Au2(Se2O5)(SeO3)2 (C2/c): theory against experiment

Volume: calculated: r2SCAN+rVV10 14.58 Å³/atom; r²SCAN 15.32 Å³/atom | lab: 14.73 Å³/atom (diffraction)